Within PBE, tetragonal CaO6SrV2 in P4/mmm is found to have a density of states within about 0.2 eV of the Fermi energy of 0.325 states/eV per atom and an electron spin polarization in an energy window around E_F of 11.59 %. calcite-type CO3Zn (+1.6% equibiaxial strain in (0001)) was studied in GW (G0W0 from PBE), where its calculated lowest direct band-gap energy E_dir equals 7.097 eV. Mn2TeO6 in P42/mnm (-3% uniaxial strain along [110]) was studied in PBEsol, where its total magnetic moment per atom equals 0.67 Bohr magnetons per atom. VSbO5 in Amm2 was studied in LDA, where its mean atomic volume equals 12.2 Å³ per atom. Within PET-OMat-S (machine-learned potential), NiFe in Pm-3m (remark: doubtful: the cell is unstable against strain in DFT) is found to have an elastic stiffness coefficient c11 of 22.08 GPa, an elastic stiffness coefficient c12 of 187.3 GPa and an elastic stiffness coefficient c44 of 94.73 GPa. rhombohedral Cl6LiNb in R-3 was studied in PBE, where its hole effective mass (harmonic mean over directions) equals 2.804 m_e, its G_VRH equals 9.40 GPa, its Young's modulus E in the Hill approximation equals 23.02 GPa, its elastic stiffness coefficient c11 equals 23.57 GPa and its elastic stiffness coefficient c12 equals 5.66 GPa. orthorhombic CrIn2O3 in Pnma was studied in r2SCAN, where its largest on-site spin moment equals 2.900 Bohr magnetons. Within PET-OMAD-S (machine-learned potential), rhombohedral Sb (ε_biax = -1.5% in the (0001) plane, all other strains zero) is found to have a frequency of the lowest Γ-point optical mode (negative values denote imaginary frequencies) of 94.74 cm-1. tetragonal Cl2Mg in P4_2/mnm (-2% equibiaxial strain in (001)) was studied in PBE, where its ε_zz (z normal to the (001) plane) equals 1.655 %. Tl2Ga2SbBi3 in Pm was studied in PBE (remark: doubtful: it includes the strain energy of another functional's geometry), where its E_form equals 0.08 eV/atom. tetragonal Fe2TaV in P4/mmm was studied in PBEsol, where its mean atomic volume equals 12.5 Å³ per atom. Experimentally, unstrained NaScSe2O6 (Pnma) has an optical gap of 5.5 eV (298 K, UV-vis diffuse reflectance). NaScSe2O6 in Pnma (+4.5% shear strain between [010] and [100]) was studied in HSE06, where its calculated E_g equals 5.33 eV. Within rev-vdW-DF2, monoclinic Ge2STe in Cm ([100] axis strained uniaxially by -1.2%) (remark: doubtful) is found to have an effective mass of electrons of 0.18 m_e. monoclinic MoP2 in C2/m ([010] axis strained by +2%, remaining dimensions unchanged) was studied in PBEsol, where its density of states within about 0.2 eV of the Fermi energy equals 0.256 states/eV per atom, its elastic strain energy equals 5.547 meV atom⁻¹ and its uniaxial tensile stress (negative in compression) equals 6.125 GPa. monoclinic HfNbO8Ru2 in P2/m was studied in SevenNet-l3i5 (machine-learned potential) (remark: without LO-TO splitting), where its highest phonon wavenumber at q = 0 (without LO–TO splitting) equals 746 cm-1. Within PET-OMat-S (machine-learned potential), orthorhombic MoO6W in Cmcm (Cmcm ordering, 100% unlike pairs) is found to have a mean atomic volume of 14.3 Å³ per atom. Within PET-OMat-S (machine-learned potential), cubic Al2Ba in Fd-3m is found to have a mean atomic volume of 26.0 Å³ per atom. Within PET-OMAD-S (machine-learned potential), trigonal AlB2N3 in P3m1 is found to have a mean atomic volume of 7.4 Å³ per atom. Experiment gives PbO2 (Pbcn) a volume of 13.49 Å³/atom (diffraction). α-PbO2 in Pbcn was studied in optB88-vdW (remark: doubtful: it relaxed to a cell whose proportions differ from the given one's by over 8%), where its mean atomic volume equals 14.0 Å³ per atom. In the lab, CuInSe2 (phase not stated) shows a band gap of 1.04 eV (direct, p-type). CuAu-type CuInSe2 (-2% equibiaxial strain in (001)) was studied in HSE06 (remark: doubtful: the gap is so narrow that the bands may be crossed or inverted), where its calculated E_g equals 0.03 eV. BaPtP in P213 was studied in r2SCAN, where its density of states within about 0.4 eV of the Fermi energy equals 0.385 states/eV per atom. tetragonal AsCCsY2 in P4mm was studied in PBEsol, where its calculated lowest direct band-gap energy E_dir equals 0.301 eV. Within PBE+D3(BJ), rhombohedral PbS4SiZn in R3m (at p = 6 GPa) is found to have an a-axis lattice constant of 3.435 Å, a c-axis lattice parameter of 39.93 Å, a density ρ of 5.237 g/cc, an average nearest-neighbor distance of 2.378 Å, a shortest Pb–neighbor distance in the first coordination shell of 2.602 Å and a maximum distance from Pb to its first-shell neighbors of 2.602 Å. When unstrained CaSi2 (6-layer polytype, R-3m) is measured, the band gap is 0 eV (metallic, no gap). Within WC, EuGe2-type CaSi2 (ε_biax = -2.25% in the (11-20) plane, all other strains zero) is found to have a calculated E_g of 0.00 eV.